Simulation summary

We ran DFT-PBEsol on YInN (P3m1, #156) (superlattice, 4/4 stacking) and found that its atomic volume is 18.3 Å³ per atom.

We ran MACE-MPA-0 (machine-learned potential) on LiTaO2 (P63/mmc, #194) and found that its atomic volume is 9.9 Å³ per atom.

We ran DFT (r2SCAN) on K2Ga2O2TeS (Pmm2, #25) (superlattice, 3/3 stacking) and found that its atomic volume is 23.0 Å³ per atom.

We ran hybrid DFT (HSE06) on V3Mo3Si2 (R-3, #148) (superlattice, 2/2 stacking) and found that its atomic volume is 13.4 Å³ per atom.

When LaAuCuSn2 (P4/nmm, #129) is calculated with DFT-PBEsol, the atomic volume is 22.1 Å³ per atom.

We ran DFT (r2SCAN) on NiPtCu6 (P4/nmm, #129) (superlattice, 2/2 stacking) and found that its atomic volume is 11.9 Å³ per atom.

We ran hybrid DFT (HSE06) on AgAuIn4 (P-6m2, #187) (superlattice, 1/1 stacking) and found that its atomic volume is 22.9 Å³ per atom.

When In2AlGaN2As2 (Pc) (2 + 2 superlattice) is calculated with DFT (r2SCAN), the atomic volume is 18.9 Å³ per atom.

When ScNiAl2 (Cmcm, #63) is calculated with DFT-PBEsol, the atomic volume is 15.6 Å³ per atom.

When SrNiS3 (P63/mmc, #194) is calculated with DFT-PBEsol, the atomic volume is 19.2 Å³ per atom.

When TaWRu4In2 (R-3m, #166) (superlattice, 1/1 stacking) is calculated with DFT (r2SCAN), the atomic volume is 15.7 Å³ per atom.

When LiLuPdSi (F-43m, #216) is calculated with SevenNet-0 (machine-learned potential), the atomic volume is 16.1 Å³ per atom.

We ran PET-OMat-S (machine-learned potential) on La4Zn2Al (R-3m, #166) and found that its atomic volume is 29.1 Å³ per atom.

When Y4CdPdAg2 (P4/mmm, #123) (superlattice, 1/1 stacking) is calculated with DFT (r2SCAN), the atomic volume is 23.7 Å³ per atom.

When Li2TaNbO4 (P-6m2, #187) (superlattice, 3/3 stacking) is calculated with DFT (r2SCAN), the atomic volume is 9.5 Å³ per atom.

When B2 NiGa is calculated with CHGNet 0.3.0 (machine-learned potential), the atomic volume is 12.3 Å³ per atom. Experimentally, it has a volume of 12.02 Å³/atom (diffraction).

We ran HSE06+D3 on SnSeS (P3m1, #156) (superlattice, 3/3 stacking) and found that its atomic volume is 25.0 Å³ per atom.

We ran rev-vdW-DF2 on GeSeS (Pc) (1 + 1 superlattice) and found that its atomic volume is 26.1 Å³ per atom.

We ran DFT-PBEsol on In2Au4BiSb (Amm2, #38) (superlattice, 2/2 stacking) and found that its atomic volume is 21.7 Å³ per atom.

We ran hybrid DFT (HSE06) on cubic antiperovskite Sr3SiO (Pm-3m) and found that its atomic volume is 25.5 Å³ per atom. Experiment gives Sr3SiO (Pnma) a volume of 25.54 Å³/atom (diffraction).

We ran DFT-PBEsol on LaWFe (Imma, #74) and found that its atomic volume is 18.1 Å³ per atom.

We ran MACE-MPA-0 (machine-learned potential) on HfRuGe (P-6m2, #187) and found that its atomic volume is 16.7 Å³ per atom.

We ran DFT-PBEsol on TaRuSi (P-6m2) and found that its atomic volume is 14.5 Å³ per atom.

When NbMoAs2 (Imm2) (1 + 1 superlattice) is calculated with LAK, the atomic volume is 17.4 Å³ per atom.

We ran hybrid DFT (HSE06) on MnFeAl4 (P4/mmm, #123) and found that its atomic volume is 12.8 Å³ per atom.

We ran hybrid DFT (HSE06) on Cr6SnGe (P-6m2, #187) (superlattice, 1/1 stacking) and found that its atomic volume is 13.1 Å³ per atom.

When Nb2Fe (I4/mmm, #139) is calculated with DFT (LDA), the atomic volume is 14.7 Å³ per atom.

We ran SevenNet-l3i5 (machine-learned potential) on Ti2RuIr (Fm-3m, #225) and found that its atomic volume is 14.9 Å³ per atom.

We ran PET-OMat-S (machine-learned potential) on HfTiPd6 (P4/mmm, #123) (superlattice, 1/1 stacking) and found that its atomic volume is 15.6 Å³ per atom.

We ran DFT-PBEsol on Zr8NiPtGa2 (P422, #89) and found that its atomic volume is 19.3 Å³ per atom.

When UCo2Pt2Sn (Imm2, #44) (superlattice, 1/1 stacking) is calculated with PET-OMat-S (machine-learned potential), the atomic volume is 16.4 Å³ per atom.

When PtPdNiAl (Pmmm, #47) is calculated with PET-OMat-S (machine-learned potential), the atomic volume is 13.7 Å³ per atom.